DFT results

Within hybrid DFT (HSE06), an ultrathin sheet of C (remark: doubtful) is found to have an E_vac − EF of 4.30 eV. Within SevenNet-l3i5 (machine-learned potential), Ga5PAs3Sb (R3m) (constrained to the In5PAs3Sb lattice) is found to have a minimum optical phonon frequency ω_min at the Γ point (imaginary modes negative) of 37.67 cm^-1. CoRuCu (P3m1) was studied in MACE-MPA-0 (machine-learned potential) (remark: without LO-TO splitting), where its maximum zone-center phonon frequency (no LO-TO splitting) equals 226 cm^-1. α-MnTe (P63/mmc) (+1.6% biaxial strain in the (0001) plane) was studied in DFT-LDA, where its net magnetic moment μ equals 0.00 Bohr magnetons per atom. When WMoS4 (alloy, P63/mmc) at ambient pressure is measured, the band gap is 1.4 eV (photoluminescence at ambient conditions). WMoS4 (P-6m2) (at 4.5 GPa) was studied in rev-vdW-DF2, where its calculated energy band gap equals 0.62 eV. When unstrained TaN (P6/mmm) is measured, the volume is 11.31 Å³/atom (diffraction). Within PET-OMat-S (machine-learned potential), TaN (I41md) (-1.5% (110) biaxial strain) is found to have a V/N of 10.7 Å^3/atom. CuGe2SnO5 (P3m1) (+1.5% (0001) biaxial strain) was studied in rev-vdW-DF2, where its net magnetic moment μ equals 0.03 Bohr magnetons per atom. Pb2BiTaO6 (Amm2) (-0.75% (001) biaxial strain) was studied in HSE06@PBE, where its calculated lowest direct bandgap equals 2.644 eV. YScAlN3 (Imm2) was studied in DFT (PBEsol) (remark: doubtful: it includes the strain energy of another functional's geometry), where its formation energy from the elements equals -1.80 eV/atom. Within MACE-MPA-0 (machine-learned potential), BaNbO2S (P4/mmm) is found to have an arithmetic mean of the Voigt and Reuss shear moduli of 54.41 GPa, a Young's modulus E in the Hill approximation of 141.0 GPa, a C11 of 219.4 GPa, a C12 of 120.9 GPa, a C13 of 42.33 GPa and a C33 of 201.1 GPa. Within DFT (PBEsol), Cd7SSe6 (Imm2) is found to have a V/N of 27.7 Å^3/atom. HfGeO4 (R-3m) (constrained to the HfZrO4 lattice) was studied in DFT (r2SCAN), where its calculated energy band gap equals 1.29 eV. Na2Si2O5 (Ccc2) ((001) biaxial strain, ε∥ = +1%, ε⊥ = 0) was studied in DFT (PBE), where its E_strained − E_unstrained equals 1.130 meV atom⁻¹ and its average in-plane stress (tensile positive) equals 1.558 GPa. Within DFT (PBE), RhCo (P3m1) (remark: doubtful: it includes the strain energy of another functional's geometry) is found to have a formation energy from the elements of 0.07 eV/atom. Within PET-OMat-S (machine-learned potential), L11 PtCu (uniaxially strained by -2% along [0001]) is found to have an E_strained − E_unstrained of 4.182 meV atom⁻¹ and a uniaxial stress (tension positive) of -4.816 GPa. Within rev-vdW-DF2, SnSi4C3Ge2 (R3m) is found to have a V/N of 14.9 Å^3/atom. Within DFT-LDA, Cd2MgF6 (P-3m1) is found to have a calculated energy band gap of 3.35 eV. ScIn3O6 (R3) (-0.8% (0001) biaxial strain) was studied in DFT (PBEsol), where its calculated energy band gap equals 2.01 eV. Cs3NbO8 (I-42m) was studied in r2SCAN+D3(BJ), where its calculated energy band gap equals 3.38 eV. Within PW91, BaNi2V2O8 (R-3) is found to have a calculated lowest direct bandgap of 1.182 eV. AlB2-type TaB2 (P6/mmm) (-0.75% biaxial strain in the (0001) plane) was studied in DFT (PBEsol), where its minimum optical phonon frequency ω_min at the Γ point (imaginary modes negative) equals 418.4 cm^-1. When unstrained BaZrO3 (perovskite, Pm-3m) is measured, the band gap is 5.0 eV (powder, optical spectroscopy). Within HSE06@PBE, cubic BaZrO3 ([110] axis strained by -2.4%, remaining dimensions unchanged) is found to have a calculated energy band gap of 4.96 eV. Pb2SnTiO6 (Amm2) was studied in PW91 (remark: doubtful), where its reciprocal of the direction-averaged inverse hole effective mass equals 0.704 m_0. Within DFT (PBE), PtNiAl3 (P3m1) is found to have a length of lattice vector a of 4.151 Å, a lattice parameter c of 5.075 Å, a density of 7.340 g/cc and a mean nearest-neighbor separation of 2.486 Å.